DFT results

CoCuIn3 (P3m1) by SevenNet-0 (machine-learned potential) => cell volume per atom 18.6 A^3/atom
Cd2OSe (P3m1, trigonal), at 1 gigapascals by PET-MAD-S 1.6 (machine-learned potential) => cell volume per atom 21.4 A^3/atom
RbKAu4P2 (I-4, tetragonal) by DFT-r2SCAN (remark: without LO-TO splitting) => highest phonon wavenumber at q = 0 (without LO–TO splitting) 461 cm⁻¹
CsSrCO3F (P-6m2, hexagonal), under biaxial strain of +1.5% in the (11-20) plane by GAM => mean high-frequency relative permittivity 2.480, orientationally averaged refractive index in the long-wavelength limit 1.575
Sc3AlAsS3 (Immm, orthorhombic) by DFT-r2SCAN => cell volume per atom 18.4 A^3/atom
Fe2P-type Pd2Ge by DFT-HSE06 => lowest Γ-point phonon frequency excluding acoustic modes (imaginary reported as negative) 57.07 cm⁻¹
wurtzite GaN (P63mc, hexagonal) by DFT-r2SCAN => cell volume per atom 11.4 A^3/atom; vs experimental value: volume = 11.52 Å³/atom (diffraction)
NbMo4Si (Amm2, orthorhombic) by DFT (LDA) => density of states N(E) averaged over approximately EF ± 0.2 eV 0.831 states/eV per atom
LaThN2I (P21/m, monoclinic), at 3 gigapascals by HISS+SOC => cell volume per atom 24.5 A^3/atom
Rb2ZrCl2Br4 (C2/m, monoclinic), [010] axis strained by +2%, remaining dimensions unchanged by DFT-PBEsol => calculated electronic band gap 2.88 eV
Cs2RbI3 (P-3m1, trigonal) by sX-LDA => calculated electronic band gap 4.18 eV
SnPt2S2Se4 (C2, monoclinic) by r2SCAN+rVV10 => directionally averaged hole effective mass (harmonic mean) 0.714 m₀
NiRhAl2 (P4/mmm, tetragonal) by BEEF-vdW => bulk modulus K 170 GPa
ZrAuCu2 (Pmm2, orthorhombic) by WC => formation energy -0.22 eV atom⁻¹
Cu3AuAg8 (C2/m, monoclinic) by MACE-MPA-0 (machine-learned potential) (remark: doubtful: the cell and its end members may not have kept one structure) => formation energy referenced to the Immm phases of AuAg2 and CuAg2 19.25 meV/atom
HfPd2Zn (P63/mmc, hexagonal) by DFT (LDA) (remark: doubtful: it includes the strain energy of another functional's geometry) => formation energy -0.66 eV atom⁻¹
RbNaSe (P4/nmm) by DFT-PBEsol => Debye temperature ΘD from the average sound velocity 192.3 K
MgVI4 (R-3m, rhombohedral) by HSE06+D3(BJ) => electron band mass 0.61 m₀
CaMgTe2 (Cmcm, orthorhombic) by DFT-HSE06 => calculated electronic band gap 2.42 eV
WMo (P42/mmc) by r2SCAN+SOC => cell volume per atom 16.0 A^3/atom
CdZn2S3 (I-4m2), +0.75% biaxial strain in the (001) plane by DFT (LDA) => cell volume per atom 20.6 A^3/atom
Sb3Al2AsN2P2 (Cm, monoclinic) by SG4 => cell volume per atom 19.8 A^3/atom
MgZr2Ge (P4/mmm, tetragonal) by MS2 => cell volume per atom 19.5 A^3/atom
In2GaAs3 (I-4m2, tetragonal) by PET-OMat-S (machine-learned potential) => cell volume per atom 27.7 A^3/atom